With optB88-vdW, we obtain for a nanosheet of SbVC₂ (in-plane strain: +2.4%, biaxial) (remark: without LO-TO splitting) a highest-frequency Γ mode without LO–TO splitting of 708 cm⁻¹.
Calculations on monoclinic SnGe [Cm] with r²SCAN yield an average DOS within approximately ±0.2 eV of the Fermi level of 0.395 states/eV per atom.
With WC, we obtain for antifluorite dipotassium selenide a calculated smallest valence-to-conduction band gap at the same k-point of 2.305 eV.
With GGA-PBEsol, we obtain for cubic Sr₂GaSbO₆ [Fm-3m] (under biaxial strain of +1% in the (110) plane) an electron effective mass of 0.19 m_e.
Calculations on SC16 gallium monoarsenide (external pressure of 4 GPa) with revPBE (remark: doubtful) yield a lowest optical phonon frequency at Γ (imaginary shown as negative) of 63.29 cm⁻¹.
Calculations on orthorhombic LuGaYN₃ [Imm2] with GGA-PBE yield a D_calc of 8.095 g/cm3, a mean nearest-neighbour distance of 2.268 Å, a cell length a of 3.297 Å, a length of lattice vector b of 4.791 Å, a lattice parameter c of 9.756 Å and an average Y-site bond length (6 nearest neighbors) of 2.382 Å.
With rev-vdW-DF2, we obtain for trigonal Ga₄Se₃S [P3m1] a ΔE_f of -0.59 eV atom⁻¹.
Calculations on GeSn5O6 [Cm] with HSE06@PBE yield a calculated E_gap of 1.13 eV.
With GGA-PBE, we obtain for rhombohedral lanthanum oxide fluoride [R-3m] a VRH shear modulus G of 49.36 GPa, a Young's modulus (Voigt–Reuss–Hill average) of 128.3 GPa, a C11 of 176.2 GPa, a C12 of 77.49 GPa and a C13 of 74.32 GPa.
Calculations on monoclinic Ti₂GeSi₃ [C2] (under biaxial strain of -1.5% in the (001) plane) with PET-OMat-S (machine-learned potential) yield an atomic volume of 14.3 Å³ per atom.
Calculations on tetragonal Sb₂Sr₂MgFe₂O₈ [I4/mmm] with PBE+D3(BJ) yield a net spin moment of 0.37 Bohr magnetons per atom.
When unstrained VMoO5 (P4/n) is measured, the ordered moment is 0.41 μB (for V, 2 K, neutron powder diffraction). With LDA, we obtain for tetragonal vanadyl molybdate [P4/n] (under biaxial strain of -1.2% in the (001) plane) an average DOS within approximately ±0.4 eV of the Fermi level of 0.282 states/eV per atom, an electron spin polarization in an energy window around E_F of 10.98 % and a maximum local spin moment of 0.229 μB.